Simulation summary

Calculations on Au$_4$HfSc$_5$ (space group P4/mmm, tetragonal) with r²SCAN yield a volume of 20.2 Å³/atom.

With mBEEF, we obtain for Co$_6$TaSi$_5$ (space group Cmmm, orthorhombic) (at p = 6 GPa) a density of states within about 0.4 eV of the Fermi level of 0.608 states/eV per atom.

With GFN1-xTB (tight binding), we obtain for SnTi$_3$O$_8$ (space group P2, monoclinic) (ε_[100] = +1.5%, uniaxial) a mean electron mass of 2.62 m_e.

Calculations on LaZn2GeSb (space group P4/nmm) with PET-OMat-S (machine-learned potential) yield a lowest optical phonon at the zone centre (negative if imaginary) of 33.47 cm⁻¹.

With PET-OMat-S (machine-learned potential), we obtain for Mn$_4$NbSc (space group P4/mmm, tetragonal) a shear modulus (Hill average) of 68.81 GPa, a Young's modulus (Hill average) of 179.9 GPa, an elastic constant C11 of 286.9 GPa, an elastic constant C12 of 104.4 GPa, an elastic constant C13 of 104.2 GPa and an elastic constant C33 of 212.4 GPa.

With r²SCAN, we obtain for B2 GaCo (space group Pm$\bar{3}$m, cubic) (ε_[001] = +1.2%, uniaxial) a volume of 11.5 Å³/atom. In experiments on unstrained GaCo (Pm-3m), the volume is 11.92 Å³/atom (diffraction).

Calculations on Ca$_3$SiO$_5$ (tricalcium silicate) (space group I4/mcm, tetragonal) with MACE-MPA-0 (machine-learned potential) yield a shear modulus (Hill average) of 57.77 GPa, a Young's modulus (Hill average) of 144.2 GPa, an elastic constant C11 of 153.4 GPa, an elastic constant C12 of 47.53 GPa, an elastic constant C13 of 69.03 GPa and an elastic constant C33 of 193.5 GPa. In experiments on Ca3SiO5 (phase not stated), the Young's modulus is 135 GPa.

Calculations on Bi$_2$O$_3$ (bismuth oxide) (space group R3m, rhombohedral) with rVV10 yield an energy of formation of -1.23 eV/atom. Experimentally, Bi2O3 (P21/c) has a formation enthalpy of -573.9 kJ/mol, or -1.19 eV/atom.